First-principles data

| compound | symmetry | system | experiment | method | remark | result |
|---|---|---|---|---|---|---|
| AlRbCs₂Cl₆ | Fm3̄m, no. 225 | - | - | revPBE0 | - | calculated widest DOS gap near the Fermi level E_F 6.711 eV; calculated electronic gap between occupied and empty levels 6.711 eV |
| AgCuAu2Sn2 | Cmme | (010) surface, 6.6 Å film | - | r²SCAN+D3(BJ)+SOC | doubtful | density of states within about 0.2 eV of the Fermi energy 0.311 states/eV per atom |
| NiPtTa₄ | - | (101) film, roughly 8 Å in thickness, outermost Ni sites occupied by Cu | - | DFT (PBEsol) | - | calculated energy gap 0.00 eV |
| Cs₃BAs₂ | C2/c, no. 15 | - | - | DFT (r2SCAN) | - | ΔE_f -0.55 eV atom⁻¹ |
| diarsenic pentaselenide | Fdd2, no. 43 | P substituting for As, 1 of 12 replaced | - | PBEsol+D3(BJ) | doubtful: the cells may differ in a second way, such as a distortion that only some of them made, so their differences needn't come from the stated change | calculated widest DOS gap near the Fermi level E_F 1.577 eV; calculated electronic gap between occupied and empty levels 1.577 eV |
| (101̄0)-oriented InHf₅ surface | P6̄2m, no. 189 | 18.8-Å-thick slab | - | hybrid DFT (HSE06) | doubtful: it includes the strain energy of another functional's geometry | surface energy per unit area 2.22 J/m2 |
| Ba3TiAl2O9 | P-3m1 | - | - | WC | doubtful: the average over energy may be far from the value at the Fermi level itself, and can even change the other way | density of states within about 0.4 eV of the Fermi energy 0.710 states/eV per atom |
| AlSc₃O₆ | C2/m, no. 12 | neutral Sc vacancy defect (6-fold site), calculated in a cell of 40 atoms | - | DFT (r2SCAN) | - | average outward relaxation of the first-neighbor shell around the defect 0.168 angstrom; largest displacement of a host atom 0.344 angstrom |
| In₂CoSc₃ | P4/mmm, no. 123 | - | - | PBEsol+DMFT | - | long-time d-shell moment in the paramagnet (maximum over sites) 0.437 μB; max. d-shell μ_inst 1.483 μB; mass enhancement m*/m 1.272 |
| (0001)-oriented cadmium monoxide surface | P6₃/m, no. 176 | 5.6-Å-thick slab | CdO (Fm-3m): mean surface energy = 0.5 J/m² (rough surface enthalpy from heat of dissolution of powder, heat of solution calorimetry) | PET-OMat-S (machine-learned potential) | - | surface energy per unit area 0.57 J/m2 |
| Ti₂CF₂ | - | neutral C vacancy defect in a sheet, calculated in a cell of 45 atoms | - | DFT (PBEsol) | - | workfunction 4.58 eV |
| Al₈Cu₃Ru | Pm3̄m, no. 221 | neutral Ru-on-Al antisite defect, calculated in a cell of 24 atoms | - | DFT (r2SCAN) | - | density of states within about 0.4 eV of the Fermi energy 0.399 states/eV per atom |
| HgCs₂ClBr₃ | Immm, no. 71 | - | - | DFT (r2SCAN) | - | harmonic mean of the directional hole effective masses 0.679 m_0 |
| (1 1 0)-oriented In₂SbSe surface | P4/mmm, no. 123 | 14.8-Å-thick slab | - | r²SCAN+D4+SOC | doubtful: it includes the strain energy of another functional's geometry | surface energy per unit area 0.36 J/m2 |
| LaOH | F4̄3m, no. 216 | - | - | hybrid DFT (HSE06) | - | lattice parameter a 5.657 angstrom; theoretical density 5.722 g/cm^3; mean nearest-neighbour distance 2.449 angstrom; shortest interatomic contact 2.449 angstrom |
| LaLuO₂ | R3̄m, no. 166 | - | - | DFT (PBEsol) | - | V/N 14.5 A^3/atom |
| La₃As₂S | Immm, no. 71 | - | - | GAM | - | ΔE_f -1.34 eV atom⁻¹ |
| Ru2Co3Ni | P3m1 | (11-20) surface, 5.2 Å film | - | DFT (PBEsol) | - | surface energy per unit area 3.05 J/m2 |
| Al₃Au₂AgSc₃ | P31c, no. 159 | - | - | PET-OMAD-S (machine-learned potential) | doubtful | enthalpy of mixing ΔH_mix from the P6̄2c end members ScAuAl and ScAgAl 5.324 meV per atom |
| NiTa2O6 | P42/mnm | Cd substituting for Ni, 1 in 4 | - | optPBE-vdW | doubtful: it includes the strain energy of another functional's geometry | substitution energy E_sub -0.52 eV |
| BiPd₂Te₃ | P3̄m1, no. 164 | As substituting for Bi, 1 of 6 replaced | - | r²SCAN+rVV10 | - | density of states within about 0.4 eV of the Fermi energy 0.450 states/eV per atom |
| La2Pt4GeSi3 | P-4m2 | - | - | HISS | - | density of states within about 0.4 eV of the Fermi energy 0.381 states/eV per atom |
| NiY₆I₁₀ | P1̄, no. 2 | Hf substituting for Y (site 1 of 3), 1 of 12 replaced | - | DFT (PBEsol) | - | calculated widest DOS gap near the Fermi level E_F 0.300 eV; calculated electronic gap between occupied and empty levels 0.000 eV |
| 3R-silver indium oxide | - | Ta substituting for In, 1 of 7 replaced | AgInO2 (R-3m): optical gap = 2.1 eV (from a Tauc plot, at an unstated temperature, by diffuse reflectance, on a powder) | DFT (PBEsol) | - | calculated widest DOS gap near the Fermi level E_F 0.355 eV; calculated electronic gap between occupied and empty levels 0.000 eV |